Simulation summary

When Cs2Cd2PBi (P4mm) is calculated with r2SCAN (remark: doubtful: the gap is so narrow that the bands may be crossed or inverted), the calculated band gap Eg is 0.02 eV.
We ran HSE06 on In2SnAs (P6_3/mmc) and found that its calculated band gap Eg is 0.00 eV.
When ordered W1.5Mo0.5CuAl5 (P4/mmm) (-0.5% (001) biaxial strain) is calculated with TM, the calculated band gap Eg is 0.00 eV.
Experimentally, unstrained Y2SiO5 (C2/c) has an optical gap of 6.69 eV (8 K). We ran HSE06 on X2 phase yttrium orthosilicate (+1.5% (010) biaxial strain) and found that its calculated band gap Eg is 6.43 eV.
When TaW2S4Se2 (P3m1) (+0.75% biaxial strain in the (0001) plane) is calculated with HSE06+D3(BJ), the calculated band gap Eg is 0.00 eV.
When B5P2AsSb2 (R3m) (ordered R3m structure with 12% unlike-atom pairs) is calculated with HSE06, the calculated band gap Eg is 1.03 eV.
When MnCo2Pt9 (P4/mmm) is calculated with TM, the calculated band gap Eg is 0.00 eV.
We ran GW (G₀W₀@HSE06) on NaCaLaBr6 (P3) (cell parameters taken from NaSrLaBr6) and found that its calculated band gap Eg is 6.57 eV.